Calculations on ZnCdAsI [R3m, No. 160] with SevenNet-0 (machine-learned potential) (remark: doubtful: it relaxed to a cell whose proportions differ from the given one's by over 8%) yield an E_form of -0.31 eV atom⁻¹. Calculations on SnHfBaSrO6 [P4/mmm, No. 123] (superlattice with 2/2 periodicity) with DFT-LDA yield an E_form of -3.21 eV atom⁻¹. With HSE, we obtain for ordered K2AgAs0.5P0.5 [Amm2, No. 38] (superlattice with 1/1 periodicity) a calculated VBM–CBM gap of 1.64 eV. With r²SCAN, we obtain for HfZrCN [P4/mmm, No. 123] an E_form of -1.58 eV atom⁻¹. Calculations on SnCsClIBr [Pmmm, No. 47] (superlattice with 1/1 periodicity) with GGA-PBEsol yield a calculated VBM–CBM gap of 1.29 eV. With PET-OMat-S (machine-learned potential), we obtain for NiFeSeTe [P3m1, No. 156] (superlattice with 1/1 periodicity) a K0 of 72 GPa. Calculations on Nb2TaHfC4 [P-6m2, No. 187] (superlattice with 1/1 periodicity) with PW91 yield a density of states within about 0.4 eV of the Fermi energy of 0.323 states/eV per atom. With r²SCAN, we obtain for CsCl-type RbBr a crystal density of 3.904 g/cm³, a mean nearest-neighbour distance of 3.575 Å, a cell length a of 4.128 Å and an average distance from Rb to its 8 nearest neighbors of 3.575 Å. Experiment gives RbBr (phase not stated) a density of 3.392 g/cm³ (single crystal, 180 K). With DFT-LDA, we obtain for a freestanding sheet of CdI2 (parallel-stacked bilayer, I on top of Cd) an electron affinity (EA) of 4.16 eV. With r2SCAN+D4, we obtain for a freestanding sheet of BiSbTe3 (2L, θ = 0°, Te aligned over a deeper Te atom) (remark: doubtful) a valence band maximum below the vacuum level of 4.83 eV. Calculations on ordered NaGa0.5Al0.5O2 [P-3m1, No. 164] with MACE-MPA-0 (machine-learned potential) yield an E_form of -2.01 eV atom⁻¹. Calculations on ordered MoTe0.5S0.5Se [R3m, No. 160] (superlattice with 1/1 periodicity) with PBE+D3(BJ) yield a volume per atom of 20.1 A^3/atom. With LAK, we obtain for BiLaK [Imm2, No. 44] (remark: doubtful: it includes the strain energy of another functional's geometry) an E_form of -0.50 eV atom⁻¹. Calculations on AgLi [R-3m, No. 166] (superlattice with 2/2 periodicity) with GGA-PBEsol yield a density of states within about 0.4 eV of the Fermi energy of 0.319 states/eV per atom, a free-carrier plasma energy averaged over all directions of 7.149 eV, a ħω_p,ab of 7.943 eV, a c-axis Drude plasma frequency of 5.213 eV, a ρ × λ (directional average) of 9.929 10⁻¹⁶ Ω m² and a ρλ figure of merit for basal-plane transport of 8.127 10⁻¹⁶ Ω m². Calculations on ordered Al0.5Ga0.5N [P-3m1, No. 164] (superlattice with 2/2 periodicity) with GGA-PBE yield a crystal density of 4.761 g/cm³, a mean nearest-neighbour distance of 1.914 Å, a cell length a of 3.315 Å, a c of 9.144 Å, an average distance from Al to its 5 nearest neighbors of 2.015 Å and an average distance from Ga to its 5 nearest neighbors of 2.110 Å. Calculations on ordered Ta0.25Nb0.75As0.5P0.5 [Pmm2, No. 25] with PET-OMAD-S (machine-learned potential) yield an E_form of -0.88 eV atom⁻¹. With DFT-LDA, we obtain for NiPtGe2 [Pmn2_1, No. 31] a crystal density of 11.50 g/cm³, a mean nearest-neighbour distance of 2.397 Å, a cell length a of 3.570 Å, a b lattice parameter of 5.460 Å, a c of 5.913 Å and an average distance from Ge to its 8 nearest neighbors of 2.589 Å. Calculations on SnZrS2Se2 [P3m1, No. 156] with DFT-LDA yield an electron effective mass m* of 0.47 m₀. With r²SCAN, we obtain for Cu3PtNiIr [P3m1, No. 156] (superlattice with 2/2 periodicity) a calculated VBM–CBM gap of 0.00 eV. Calculations on ZnMgPI [Pm, No. 6] (superlattice with 3/3 periodicity) with PBE0@PBE yield a calculated VBM–CBM gap of 2.47 eV. Calculations on SnHfGeSiO8 [Cmm2, No. 35] (superlattice with 1/1 periodicity) with r²SCAN yield a crystal density of 7.005 g/cm³, a mean nearest-neighbour distance of 1.862 Å, a cell length a of 6.391 Å, a b lattice parameter of 6.513 Å, a c of 5.989 Å and an average distance from Sn to its 6 nearest neighbors of 2.053 Å. Calculations on PdTiHfZrSi4 [Pm, No. 6] (superlattice with 2/2 periodicity) with DFT-LDA yield a density of states within about 0.4 eV of the Fermi energy of 0.551 states/eV per atom. Calculations on InBr [Cmcm, No. 63] with GGA-PBEsol yield a calculated VBM–CBM gap of 0.65 eV. When it is measured, the band gap is 2.13 eV (single crystal, 2 K, wavelength-modulated absorption). With DFT-LDA, we obtain for a sheet of MoSeTe (two layers, turned 180°, Se over Mo) (remark: doubtful) a valence band maximum below the vacuum level of 4.36 eV. With GGA-PBE, we obtain for GaNb6Sb [P-4m2, No. 115] (superlattice with 2/2 periodicity) (remark: doubtful) a density of states within about 0.4 eV of the Fermi energy of 0.999 states/eV per atom. With PET-OMat-S (machine-learned potential), we obtain for Ni2Pt2Co [R3m, No. 160] an elastic stiffness constant C44 of 78.01 GPa, a νH of 0.305, a longitudinal sound velocity vl (polycrystalline) of 4.844 km s⁻¹, an aggregate shear-wave velocity VS of 2.564 km s⁻¹ and a Debye temperature (elastic) of 362.4 K. With DFT-LDA, we obtain for ordered KTa0.5Nb0.5O3 [Fm-3m, No. 225] (superlattice with 1/1 periodicity) a calculated VBM–CBM gap of 1.82 eV. In experiments on KTa0.5Nb0.5O3 (alloy), the band gap is 3.6 eV. With PBE+D3(BJ), we obtain for Hf2SSeTe2 [P3m1] an E_form of -1.15 eV atom⁻¹. With GGA-PBEsol, we obtain for ErSc [P-6m2] a volume per atom of 26.3 A^3/atom. Calculations on a freestanding sheet of BiSnSbS4 (180°-twisted bilayer with S directly above non-interfacial S) with DFT-LDA (remark: doubtful) yield a valence band maximum below the vacuum level of 5.85 eV. With GGA-PBE, we obtain for ordered Ba0.5Sr0.5TiO3 [P4/mmm, No. 123] (superlattice with 1/1 periodicity) (remark: doubtful) a harmonic mean of the directional hole effective masses of 1.144 m₀. With HSEsol, we obtain for a freestanding sheet of CoBr2 (180°-twisted bilayer with Br directly above non-interfacial Br) a largest atomic spin magnetic moment of 2.635 μB.